DFT results

Q: What does MACE-MPA-0 (machine-learned potential) give for Al4 Cd1 P4 Te1 (space group R3m, no. 160) (remark: without LO-TO splitting)?
A: The top optical phonon is 421 cm⁻¹.

Task: estimate the DFT-r2SCAN result for Al5N4Sb (space group R3m).
Answer: density 3.847 g/cm³, mean distance to the nearest neighbour 1.976 Å, lattice constant a 3.090 Å, lattice constant c 48.98 Å and mean distance from the N site to its 4 nearest neighbours 1.892 Å

Q: What does MACE-MPA-0 (machine-learned potential) give for Al3 Ni1 Ta2 (space group R$\bar{3}$m, no. 166)?
A: The shear modulus (Hill average) is 113.2 GPa, the Young's modulus (Hill average) is 282.8 GPa, the elastic constant C11 is 342.9 GPa, the elastic constant C12 is 115.6 GPa, the elastic constant C13 is 106.7 GPa and the elastic constant C33 is 350.4 GPa.

Task: estimate the MS0 result for Cl1 H1 Pb1 Se1 (space group C2/m, no. 12) (+3% biaxial strain in the (001) plane, other dimensions held).
Answer: computed band gap 1.97 eV

Q: What does DFT-HSE06 give for PdPtF6 (space group R-3) (+1% uniaxial strain along [0001]) (remark: doubtful: it relaxed to a cell whose proportions differ from the given one's by over 8%)?
A: The computed band gap is 0.00 eV.

Task: estimate the vdW-DF3-opt1 result for WZn2Ag (space group P4/mmm).
Answer: volume 14.8 Å³ per atom

Task: estimate the vdW-DF3-opt2 result for Co2 Si2 V1 (space group I4/mmm, no. 139).
Answer: volume 12.2 Å³ per atom

Q: What does DFT-HSE06 give for Cd3 Se3 Te1 Zn1 (space group Cm, no. 8) (remark: without LO-TO splitting)?
A: The top optical phonon is 191 cm⁻¹.

Q: What does DFT-HSE06 give for Ba1 Cl6 La1 Na1 (space group P3, no. 143) (on the lattice of NaBaLaBr6)?
A: The mean distance to the nearest neighbour is 3.044 Å and the mean distance from the Cl site to its first shell of neighbours is 3.436 Å.

Task: estimate the DFT-HSE06 result for Cl4 Mo1 O1 Tl1 (space group C2, no. 5) (-1.5% biaxial strain in the (100) plane).
Answer: largest spin moment on one atom 0.856 μB

Task: estimate the DFT-PBEsol result for N3 Sc1 Ti2 (space group P$\bar{3}$m1, no. 164).
Answer: density of states within about 0.2 eV of the Fermi level 0.321 states/eV per atom, shear modulus (Hill average) 190.6 GPa, Young's modulus (Hill average) 462.9 GPa, elastic constant C12 133.4 GPa, elastic constant C13 158.5 GPa and elastic constant C33 503.6 GPa

Task: estimate the DFT-r2SCAN result for Ag3 Al1 Ga2 O6 (space group C2/m, no. 12) (+2% uniaxial strain along [001]) (remark: without LO-TO splitting).
Answer: top optical phonon 672 cm⁻¹

Q: What does revTPSS give for As2 Cs1 Na3 Rb2 (space group R$\bar{3}$m, no. 166)?
A: The volume is 38.7 Å³ per atom.

Q: What does DFT-HSE06 give for Bi1 Ge2 S5 Sb1 (space group Cm, no. 8) (on the lattice of Ge2BiSbSe5)?
A: The computed smallest direct gap is 1.035 eV.

Q: What does MACE-MPA-0 (machine-learned potential) give for Au2 Mg1 Mn1 N2 Ni4 (space group I4/mmm, no. 139) (-3% biaxial strain in the (100) plane, other dimensions held) (remark: not the ground state)?
A: The energy relative to the unstrained cell is 24.98 meV/atom and the mean in-plane stress, positive in tension is -12.14 GPa.

Q: What does PET-OMat-S (machine-learned potential) give for ordered Cd$_{0.5}$Zn$_{0.5}$Te (space group Pmm2, no. 25) (+2% biaxial strain in the (001) plane) (remark: without LO-TO splitting)?
A: The top optical phonon is 173 cm⁻¹.

Task: estimate the DFT-r2SCAN result for KTaAs2 (space group I-42d).
Answer: lowest optical phonon at the zone centre (negative if imaginary) 23.76 cm⁻¹

Q: What does DFT-r2SCAN give for rocksalt TaC (-0.5% biaxial strain in the (110) plane)?
A: The volume is 11.0 Å³ per atom.
When unstrained TaC (Fm-3m) is measured, the volume is 11.04 Å³/atom (diffraction).

Q: What does r2SCAN+D3(BJ)-ATM give for kesterite Ag$_2$ZnSiS$_4$ (-0.8% uniaxial strain along [110])?
A: The volume is 20.5 Å³ per atom.

Task: estimate the HISS result for Ag1 Au2 P1 Se4 (space group I222, no. 23) (at 1.5 GPa).
Answer: lowest optical phonon at the zone centre (negative if imaginary) -35.23 cm⁻¹

Task: estimate the DFT-PBEsol result for Ba1 Li1 Na1 O4 Sn1 (space group I$\bar{4}$, no. 82).
Answer: mean electronic relative permittivity 3.703, long-wavelength refractive index (mean over directions) 1.924 and birefringence (extraordinary less ordinary index) 0.024

Task: estimate the DFT-r2SCAN result for SrAu2ZnSn (space group I-4m2).
Answer: resistivity from phonons at 300 K (in the basal plane) 27.15 μΩ cm, resistivity from phonons at 300 K (along c) 42.26 μΩ cm, electron-phonon coupling constant λ 0.730 and electrons' mean free path at 300 K 4.941 nm

Q: What does DFT-r2SCAN give for Cr1 N1 (space group I4/mmm, no. 139)?
A: The net moment is 0.00 μB per atom.

Q: What does DFT-HSE06 give for ZnPd2Cu (space group Fm-3m) (-0.8% biaxial strain in the (110) plane)?
A: The computed band gap is 0.00 eV.